Calculated properties

Ag2CdSiS4 (Pmn21), +2.4% shear strain between [010] and [100]
functional: PET-OMAD-S (machine-learned potential)
remark: without LO-TO splitting
highest Γ-point phonon frequency: 511 1/cm

CaLaPTe (R3m)
functional: PBEsol
hole conductivity effective mass (directional harmonic mean): 0.358 m₀
G_VRH: 32.77 GPa
VRH-averaged elastic modulus E: 81.95 GPa
single-crystal elastic constant C11: 99.55 GPa
single-crystal elastic constant C12: 30.40 GPa

TiMoPtAl (Pmmm)
functional: PBEsol
mean atomic volume: 14.7 Å3/atom

lithium magnesium zinc hydride Li2MgZnH6 (R3), pressure: 3 GPa
functional: N12
remark: without LO-TO splitting
highest Γ-point phonon frequency: 1517 1/cm

zinc indium oxide Zn3In2O6 (R3m), +3% (0001) biaxial strain, out-of-plane dimension fixed
functional: PET-OMAD-S (machine-learned potential)
remark: without LO-TO splitting
highest Γ-point phonon frequency: 611 1/cm

calcium lead oxide Ca2Pb3O8 (C2/m)
functional: r2SCAN
lowest q = 0 optical phonon frequency ν_opt (minus sign if imaginary): 73.99 1/cm
mean electronic dielectric constant ε∞: 4.246
direction-averaged n(0): 2.061

intermetallic WCu2 (P6/mmm)
functional: PBEsol
(ρλ)_ab: 11.39 10⁻¹⁶ Ω m²
c-axis resistivity scaling figure of merit (ρ0λ): 6.896 10⁻¹⁶ Ω m²

SiGe9 (I-4m2), -0.8% uniaxial strain along [110]
functional: r2SCAN0
computed direct gap Eg,dir: 1.702 eV
strain energy per atom: 0.506 meV per atom
tension-positive uniaxial stress: -0.931 GPa

Zn4Te3Se (Amm2)
functional: BEEF-vdW
E_f: -0.47 eV atom⁻¹

lithium copper indium selenide LiCuIn2Se4 (I-42m)
functional: PBEsol
mean atomic volume: 24.8 Å3/atom

KNaSbH (P3m1)
functional: HSE06
mean atomic volume: 29.4 Å3/atom

TiGe3O8 (P2/m)
functional: TPSSh
computed energy gap: 2.47 eV

Ag2HgSnS3Se (Cm)
functional: r2SCAN+SOC
mean atomic volume: 25.4 Å3/atom

cesium potassium palladium carbide CsKPdC2 (P3m1)
functional: vdW-DF-C09
mean atomic volume: 25.5 Å3/atom

AuBe5-type HfNi5
functional: HSE06
E_f: -0.32 eV atom⁻¹

HP-clinoenstatite MgSiO3, pressure: 4 GPa
functional: HSE06
mean atomic volume: 9.8 Å3/atom
measured: MgSiO3 (Pbca) at ambient pressure: volume = 10.41 Å³/atom (diffraction)

intermetallic RuAl (P4/mmm)
functional: SOGGA
electronic density of states near the Fermi level (within about 0.4 eV): 0.750 states/eV per atom
ω_max(Γ) of the simulation cell: 370.5 1/cm

Na2LiRhH6 (P-3m1), -0.8% biaxial strain in the (0001) plane
functional: HSE06
mean atomic volume: 11.4 Å3/atom

TiNbTa4C6 (C2/m)
functional: HSE06
speed of sound (longitudinal, polycrystalline): 7.385 km s⁻¹
polycrystalline transverse sound velocity: 4.452 km s⁻¹
Debye temperature from elastic wave velocities: 662.0 K

corundum-type V2O3 (R-3c)
functional: HSE12s
largest on-site spin moment: 1.687 Bohr magnetons
measured: ordered moment = 1.2 μB (for V)

Cs2Y2MgCdSe6 (Amm2)
functional: r2SCAN
mean atomic volume: 32.0 Å3/atom

Zn5CdS2Se4 (P1)
functional: Stillinger-Weber (force field)
remark: without LO-TO splitting
highest Γ-point phonon frequency: 436 1/cm

intermetallic Y2ScPt6Pd3 (C2/m), biaxial ε∥ = +1.5%, (010) plane
functional: HISS
mean atomic volume: 16.9 Å3/atom

WRu2Si (P4/mmm)
functional: PBEsol
electronic density of states near the Fermi level (within about 0.2 eV): 0.574 states/eV per atom
avg. Fermi velocity vF: 5.295 10⁵ m/s
G_VRH: 153.4 GPa
VRH-averaged elastic modulus E: 395.4 GPa
single-crystal elastic constant C11: 565.4 GPa
single-crystal elastic constant C12: 137.7 GPa

Sr2HFCl2 (P-4m2)
functional: HSE12
bulk elastic modulus: 46 GPa

hafnium palladium silicide HfPdSi (Pnma)
functional: LDA
remark: doubtful: it includes the strain energy of another functional's geometry
E_f: -1.03 eV atom⁻¹

lithium scandium telluride LiScTe2 (R-3m)
functional: LDA
remark: doubtful: the gap is so narrow that the bands may be inverted
hole conductivity effective mass (directional harmonic mean): 0.247 m₀

barium lanthanum tantalum sulfide Ba2LaTaS6 (R-3)
functional: PBEsol
remark: doubtful
static k value: 68.8

barium tin telluride BaSnTe (P-6m2)
functional: r2SCAN
E_f: -0.83 eV atom⁻¹

BiO2 (C2/c), -1.6% uniaxial strain along [100]
functional: r2SCAN
lowest q = 0 optical phonon frequency ν_opt (minus sign if imaginary): 57.43 1/cm

Pt2PdB (Imma)
functional: MS-PBEl
remark: doubtful: it includes the strain energy of another functional's geometry
E_f: -0.17 eV atom⁻¹

Mg2MoO5 (Cmcm)
functional: r2SCAN0
computed energy gap: 4.09 eV